Calculated properties

| Compound | Space group | Functional | Formation energy from the elements [eV atom⁻¹] | measured |
|---|---|---|---|---|
| intermetallic LuZrPd₂ | Fm3̄m | r2SCAN | -0.74 | - |
| strontium zinc tin oxide SrZnSn₂O₆ | R3 | r2SCAN | -2.05 | - |
| barium iridium phosphide BaIrP | P2₁3 | r²SCAN+rVV10 | -1.08 | - |
| intermetallic HgIn₃ | R3̄m | r2SCAN | -0.01 | - |
| intermetallic PtBe₂ | I4/mmm | PBEsol | -0.54 | - |
| strontium platinum gallium germanide Sr₂PtGaGe₂ | P6̄m2 | PBEsol | -0.71 | - |
| sodium palladium tin silicide NaPd₃SnSi | Imm2 | r2SCAN | -0.57 | - |
| rubidium silver palladium chloride Rb₂AgPdCl₅ | P4/mmm | LDA | -1.33 | - |
| wurtzite CdS | P6₃mc | optB86b-vdW | -0.65 | formation enthalpy -161.9 kJ/mol (hexagonal) |
| Zr₄P₃Te₂ | R3m | r²SCAN+rVV10 | -1.41 | - |
| potassium gallium selenide KGaSe₂ | I4/mcm | r²SCAN+rVV10 | -1.11 | - |
| thallium iron vanadium sulfide TlFeVS₄ | I222 | PBEsol | -0.56 | - |
| CeThPoO6 | Cm | r2SCAN | -2.96 | - |
| ordered Sn₀.₅Si₀.₅O₂ | I4₁/amd | HSE06 | -2.13 | - |
| sodium zinc nickel oxide NaZnNi₃O₅ | P1̄ | r2SCAN | -1.30 | - |
| barium technetium nitride Ba₃TcN₃ | P6₃/m | r²SCAN+rVV10 | -0.84 | - |
| cesium copper sulfide CsCu₂S₂ | I4/mmm | r²SCAN+rVV10 | -0.73 | - |
| rubidium copper rhodium bromide Rb₂CuRhBr₆ | P3̄m1 | r²SCAN+rVV10 | -1.09 | - |
| TaI₃F₆ | C2 | r²SCAN+D4 | -2.28 | - |
| ordered Mg₀.₅Cd₀.₅ | P4/mmm | r2SCAN | -0.09 | MgCd (B19, Pmma): formation enthalpy -16.3 kJ/mol |
| ZrNI | C2/c | r²SCAN+rVV10 | -1.66 | - |
| CaNb2O6 | C2/m | PBE | -2.87 | CaNb2O6 (Pbcn): formation enthalpy -2664 kJ/mol (powder, 298.15 K) |
| sodium lithium sulfide NaLiS | P6₃/mmc | r²SCAN+rVV10 | -1.36 | - |
| HgHf(BO3)2 | R-3 | r2SCAN | -2.50 | - |